{"formula": "As1 Ga1 In2 Sb2", "sg": "I-4m2", "xc": "GGA-PBEsol", "remark": "without LO-TO splitting", "highest phonon wavenumber at q = 0 (without LO–TO splitting) [cm^-1]": 211}
{"formula": "Cd1 Mg1 Se2", "sg": "P-4m2", "xc": "GGA-PBEsol", "remark": "without LO-TO splitting", "highest phonon wavenumber at q = 0 (without LO–TO splitting) [cm^-1]": 281}
{"formula": "Al1 In2 P3", "sg": "I-4m2", "xc": "GGA-PBEsol", "remark": "without LO-TO splitting", "highest phonon wavenumber at q = 0 (without LO–TO splitting) [cm^-1]": 406}
{"formula": "B1 Ga1 P2", "sg": "P-4m2", "xc": "GGA-PBEsol", "remark": "without LO-TO splitting", "highest phonon wavenumber at q = 0 (without LO–TO splitting) [cm^-1]": 696}
{"formula": "HfTiNbN3", "sg": "I4mm", "xc": "MACE-MPA-0 (machine-learned potential)", "remark": "without LO-TO splitting", "highest phonon wavenumber at q = 0 (without LO–TO splitting) [cm^-1]": 564}
{"formula": "NiAs-type nickel monotelluride", "xc": "DFT-LDA", "remark": "without LO-TO splitting", "highest phonon wavenumber at q = 0 (without LO–TO splitting) [cm^-1]": 217}
{"formula": "AlB2-type tantalum diboride", "sg": "P6/mmm", "case": "under biaxial strain of -3% in the (11-20) plane", "xc": "GGA-PBEsol", "remark": "without LO-TO splitting", "highest phonon wavenumber at q = 0 (without LO–TO splitting) [cm^-1]": 908}
{"formula": "periclase (magnesium monoxide)", "xc": "PET-OMAD-S (machine-learned potential)", "remark": "without LO-TO splitting", "highest phonon wavenumber at q = 0 (without LO–TO splitting) [cm^-1]": 399, "measured": "highest zone-centre phonon = 396.5 cm⁻¹ (rocksalt, single crystal, 295 K, infrared reflectance)"}